Computed values

crystal & symmetry & system & functional & result & lab value \\
\hline
Zr$_{3}$In & P6$_{3}$/mmc & - & hybrid DFT (HSE06) & density of states within about 0.2 eV of the Fermi energy 0.659 states/eV per atom & - \\
VRuSi & I4mm & - & optB88-vdW & density of states within about 0.2 eV of the Fermi energy 0.647 states/eV per atom; mean magnitude of the group velocity on the Fermi surface 3.348 10⁵ m/s & - \\
MnCoPtNi & Pmmm & (001) biaxial strain, ε$_{∥}$ = +1.5%, ε$_{⊥}$ = 0 & DFT-PBEsol & density of states within about 0.2 eV of the Fermi energy 1.240 states/eV per atom; mean magnitude of the group velocity on the Fermi surface 2.516 10⁵ m/s; spin polarisation of the electronic states near the Fermi level 23.50 %; max. atomic spin moment m$_{s}$ 2.968 Bohr magnetons; E(ε) − E(0) 8.454 meV atom⁻¹; ⟨σ$_{∥}$⟩ (tension positive) 6.882 GPa & - \\
CdSiN2 & R-3m & on the lattice of CdCN2 & rSCAN & density of states within about 0.2 eV of the Fermi energy 0.144 states/eV per atom & - \\
Zr2WN3 & P-3m1 & - & DFT (LDA) & density of states within about 0.2 eV of the Fermi energy 0.432 states/eV per atom & - \\
1T-platinum diselenide & P$\bar{3}$m1 & +1.5% shear deformation between [11$\bar{2}$0] and [0001] & rVV10 & density of states within about 0.2 eV of the Fermi energy 0.265 states/eV per atom; mean magnitude of the group velocity on the Fermi surface 3.943 10⁵ m/s; E(ε) − E(0) 0.414 meV atom⁻¹; shear stress 0.403 GPa & - \\
MgAuP & P4/nmm & - & DFT-PBEsol & density of states within about 0.2 eV of the Fermi energy 0.120 states/eV per atom & - \\
NbFePt2 & P4/mmm & - & DFT (LDA) & density of states within about 0.2 eV of the Fermi energy 0.666 states/eV per atom; mean magnitude of the group velocity on the Fermi surface 2.877 10⁵ m/s; spin polarisation of the electronic states near the Fermi level -31.97 %; max. atomic spin moment m$_{s}$ 0.869 Bohr magnetons & - \\
CaAu$_{2}$In$_{2}$ & I4/mmm & - & optB86b-vdW & density of states within about 0.2 eV of the Fermi energy 0.499 states/eV per atom & - \\
Er$_{2}$BiTe & R$\bar{3}$m & - & WC & density of states within about 0.2 eV of the Fermi energy 9.107 states/eV per atom; mean magnitude of the group velocity on the Fermi surface 0.188 10⁵ m/s; spin polarisation of the electronic states near the Fermi level -98.71 %; max. atomic spin moment m$_{s}$ 2.429 Bohr magnetons & - \\
Au & Fm-3m & +0.75% uniaxial strain along [111] & optB86b-vdW & density of states within about 0.2 eV of the Fermi energy 0.288 states/eV per atom; mean magnitude of the group velocity on the Fermi surface 13.37 10⁵ m/s; isotropically averaged Drude plasma energy 8.871 eV; ω$_{p}$ (basal plane) 8.888 eV; c-axis Drude plasma frequency 8.838 eV; ρ × λ (directional average) 8.493 10⁻¹⁶ Ω m² & unstrained Au (Fm-3m): plasma energy 9.03 eV (by Drude fit to optical constants), plasma energy 9.1 eV (Drude plasma energy), plasma energy 9.02 eV (Drude fit to measurements, epsilon infinity taken as 1) \\
Mg$_{2}$Au$_{3}$Sb & P$\bar{3}$m1 & - & vdW-DF-cx & density of states within about 0.2 eV of the Fermi energy 0.302 states/eV per atom & - \\
HfPt$_{2}$ & Cmcm & - & r²SCAN+SOC & density of states within about 0.2 eV of the Fermi energy 0.643 states/eV per atom & - \\
Nb3Mo3CuAl & R3 & - & hybrid DFT (HSE06) & density of states within about 0.2 eV of the Fermi energy 0.757 states/eV per atom & - \\
LaYBi$_{2}$ & R$\bar{3}$m & (10$\bar{1}$0)-plane biaxial strain: +1% & DFT (r2SCAN) & density of states within about 0.2 eV of the Fermi energy 0.104 states/eV per atom; E(ε) − E(0) 1.983 meV atom⁻¹; ⟨σ$_{∥}$⟩ (tension positive) 0.925 GPa & - \\
SrIrZn$_{2}$ & R3m & (0001)-plane biaxial strain: -3% & SCAN & density of states within about 0.2 eV of the Fermi energy 0.452 states/eV per atom; mean magnitude of the group velocity on the Fermi surface 4.160 10⁵ m/s & - \\